Computed values

ordered W0.75Mo0.25O3 (I4mm) (+0.5% (001) biaxial strain) was studied in DFT-PBEsol, where its cell parameter a equals 7.562 Å, its lattice parameter c equals 7.843 Å, its D_calc equals 6.216 g/cm3, its average distance from each atom to its closest neighbor equals 1.831 Å, its shortest center-to-vertex distance in the W coordination polyhedron equals 1.756 Å and its distance from W to its farthest first-shell neighbor equals 1.910 Å.
W2Pb6O10Br3Cl (Amm2) (+1% strain applied along the [001] axis) was studied in HSE06@PBE, where its theoretical bandgap energy equals 3.6 eV.
Within DFT-PBE, Sr2ZnWO6 (Fm-3m) (at 8 GPa) is found to have a cell parameter a of 7.904 Å, a D_calc of 7.000 g/cm3, an average distance from each atom to its closest neighbor of 2.103 Å, a shortest center-to-vertex distance in the O coordination polyhedron of 1.914 Å, a distance from O to its farthest first-shell neighbor of 2.038 Å and a volume change of -5.057 %. Experimentally, Sr2ZnWO6 (Fm-3m) at ambient pressure has a = 7.956 Å (diffraction).
Within PET-OMat-S (machine-learned potential), Ni2CoMn (Pmmm) (-1.6% strain applied along the [100] axis) is found to have an E_strain of 1.547 meV per atom and a uniaxial stress (+ tensile, − compressive) of -2.822 GPa.
γ-copper(I) bromide (F-43m) was studied in SevenNet-0+D3(BJ) (machine-learned potential), where its V/N equals 22 Å³/atom. As measured, CuBr (F-43m) has a volume of 23.03 Å³/atom (diffraction).
VTi2HfN4 (P2/m) was studied in PET-OMat-S (machine-learned potential) (remark: without LO-TO splitting), where its highest-frequency Γ mode without LO–TO splitting equals 625 cm-1.
An isolated sheet of vanadium disulfide (+3% in-plane biaxial strain) was studied in DFT-HSE06, where its E_vac − E_CBM equals 6.3 eV.
wurtzite InAs (P63mc) (+1.5% shear strain between [1-100] and [11-20]) was studied in DFT (LDA), where its minimum optical phonon frequency ω_min at the Γ point (imaginary modes negative) equals 37.35 cm-1.
Within DFT-PBEsol, NaTaS3 (R3m) (at 2 GPa) is found to have a V/N of 22 Å³/atom.
CdAs (P6_3/mmc) was studied in DFT-PBE, where its ΔHf equals 0.2 eV atom⁻¹.
Within DFT-PBE, ordered Si0.5Ge0.375Sn0.125 (Pm) is found to have a shortest center-to-vertex distance in the Sn coordination polyhedron of 2.582 Å and a distance from Sn to its farthest first-shell neighbor of 2.643 Å.
CsPt2Te3 (R-3m) was studied in PET-OMat-S+D3(BJ) (machine-learned potential), where its G_VRH equals 13.14 GPa, its polycrystalline Young's modulus (Hill) equals 33.42 GPa, its elastic stiffness coefficient c11 equals 65.97 GPa, its elastic stiffness coefficient c12 equals 22.56 GPa, its elastic stiffness coefficient c13 equals 14.32 GPa and its elastic stiffness coefficient c33 equals 21.99 GPa.
Within rev-vdW-DF2, Ge4S2SeTe (Pm) ([100] axis strained by +2%, remaining dimensions unchanged) is found to have an E_strain of 0.881 meV per atom and a uniaxial stress (+ tensile, − compressive) of 0.645 GPa.
Within DFT (LDA), PtTaS4 (P2/m) is found to have a density of states within about 0.2 eV of the Fermi energy of 0.565 states/eV per atom.
Within PET-OMat-S+D3(BJ) (machine-learned potential), Sn3HfO8 (P-4m2) is found to have a V/N of 12 Å³/atom.
PtTiTe4 (P2/m) was studied in PBE+D3(BJ), where its net magnetic moment μ equals 0.0 Bohr magnetons per atom.
AlBAs2 (P-6m2) was studied in vdW-DF-C09, where its V/N equals 23 Å³/atom.
Within DFT (LDA), AlIn2AsSb2 (P3m1) (in the In2GaAsSb2 lattice) is found to have a theoretical bandgap energy of 0.0 eV.
Within DFT-PBE, Ba2SI2 (Ibam) (-3% strain applied along the [010] axis) is found to have a distance from Ba to its farthest first-shell neighbor of 2.996 Å and a strain averaged over the two transverse directions of 1.388 %.
Ga7As6Sb (R3m) was studied in PET-OMAD-S (machine-learned potential), where its ΔHf equals -0.3 eV atom⁻¹.
silver gallium oxide (P3m1) was studied in MACE-MPA-0 (machine-learned potential) (remark: without LO-TO splitting), where its highest-frequency Γ mode without LO–TO splitting equals 713 cm-1. Experiment gives AgGaO2 (3-layer polytype, R-3m) a highest zone-centre phonon of 674 cm⁻¹ (powder, Raman).
Within HSEsol, magnesium metastannate (R-3) (in the MgTiO3 lattice) is found to have a theoretical bandgap energy of 4.9 eV. Experimentally, MgSnO3 (phase not stated) has an optical gap of 3.38 eV (film, direct allowed, spray-deposited from 1:1 Mg:Sn solution, annealed at 500 C, Tauc plot).
Within revPBE, tantalum (Im-3m) is found to have a V/N of 18 Å³/atom. In experiments on Ta (Im-3m), the volume is 18.06 Å³/atom (diffraction).
Within GFN1-xTB (tight binding), silicon carbide (Cm) is found to have a V/N of 12 Å³/atom. Experimentally, SiC (R3m) has a volume of 10.36 Å³/atom (diffraction).